Ta4InGeN2 (P-6m2) by HSE → density of states within about 0.2 eV of the Fermi level 0.338 states/eV per atom
Sr2LiSi (Amm2) by MACE-MPA-0 (machine-learned potential) (remark: doubtful: it relaxed to a cell whose proportions differ from the given one's by over 8%; without LO-TO splitting) → top optical phonon 359 cm-1
CdP2Sr2 (Cmc21) by HSE → lowest optical phonon at the zone centre (negative if imaginary) 74.20 cm⁻¹
NbS8Se3 (C2) by HSE06+D3(BJ) (remark: doubtful: the cell and its end members may not have kept one structure) → energy of mixing from SeS2 and NbS2 in the C2 structure 267.6 meV/atom
ordered Cd0.25Hg0.5Zn0.25S (Amm2) by HSE → volume 24.3 Å³/atom
ordered AgAl0.5Ga0.5S2 (I-4) by HSE → calculated band gap 2.71 eV
Ge2Hf2NiPt (R3m) by GGA-PBEsol → bulk modulus 159 GPa
zinc-blende BeS (F-43m), -2% uniaxial strain along [110] by r²SCAN → volume 14.3 Å³/atom
CaPtSn (P4/nmm) by r²SCAN → energy of formation -0.82 eV/atom
CoMoN2 (P63/mmc) by r²SCAN → net moment 0.75 μB/atom
ClN2Sr2 (C2/c), -3% biaxial strain in the (001) plane by r2SCAN-L → calculated band gap 0.00 eV
RhTi4Zr (P4/mmm) by PET-OMat-S (machine-learned potential) → shear modulus (Hill average) 40.17 GPa, Young's modulus (Hill average) 107.6 GPa, elastic constant C11 172.5 GPa, elastic constant C12 80.30 GPa, elastic constant C13 94.64 GPa, elastic constant C33 126.1 GPa
In2Rh3Ti (P4/mmm) by GGA-PBEsol → lattice constant a 3.073 Å, lattice constant c 9.982 Å, density 10.33 g/cm³, mean distance to the nearest neighbour 2.692 Å
eta-manganese(II) nitride by optB86b-vdW → volume 9.5 Å³/atom
Au2Ti (I4/mmm), -2.4% biaxial strain in the (100) plane by r²SCAN → lowest optical phonon at the zone centre (negative if imaginary) 112.1 cm⁻¹
CdAl4As4S (R3m) by GGA-PBEsol → hole mass (harmonic mean over directions) 0.276 m_e, shear modulus (Hill average) 34.26 GPa, Young's modulus (Hill average) 88.36 GPa, elastic constant C11 122.2 GPa, elastic constant C12 45.93 GPa
BiSbTe5 (Cm), -3% uniaxial strain along [010] by DD-r2SCANH → calculated band gap 0.83 eV
Co2NbSi3 (P-4m2) by GGA-PBEsol → bulk modulus 193 GPa
CsN2V (Fd-3m) by LDA (remark: without LO-TO splitting) → top optical phonon 1064 cm-1
Cs4BeSb2 (R-3m) by LDA → energy of formation -0.41 eV/atom
LaO8ScTa2 (C2), -3% biaxial strain in the (100) plane, other dimensions held by RS-DDH → calculated band gap 5.85 eV
platinum(II) sulfate (I-4) by GGA-PBEsol (remark: doubtful) → hole mass (harmonic mean over directions) 2.432 m_e
BeMg4Se5 (I-4) by r²SCAN → mean electron mass 0.21 m_e
Hf2Se4TaTe2 (P3m1), -0.5% uniaxial strain along [1-100] by rVV10 → density of states within about 0.2 eV of the Fermi level 0.402 states/eV per atom, energy relative to the unstrained cell 0.153 meV/atom, uniaxial stress, positive in tension -0.389 GPa
GeIr (P213) by HISS → bulk modulus 256 GPa
ordered In1.5Ga0.5NAs (Cm), +1% biaxial strain in the (010) plane by GAM → volume 21.8 Å³/atom
Pt2Ta (Immm) by r²SCAN (remark: without LO-TO splitting) → top optical phonon 171 cm-1
Hf2CSe (P63/mmc) by SevenNet-0 (machine-learned potential) → lowest optical phonon at the zone centre (negative if imaginary) 42.43 cm⁻¹
BaPbF6 (R-3m) by r2SCAN+rVV10 → volume 15.5 Å³/atom; vs experimental value: volume = 15.08 Å³/atom (diffraction)
Ti8Zn3Pt (C2/m) by PBEsol+DMFT → largest lasting moment of a d shell in the paramagnet 0.120 μB, largest instantaneous moment of a d shell 1.680 μB, mass enhancement of the quasiparticles 1.171
Ba3Mn2O8 (R-3m) by HSE → calculated band gap 3.38 eV
Ni5Ti (Cmmm), -1% uniaxial strain along [001] by r²SCAN → volume 11.0 Å³/atom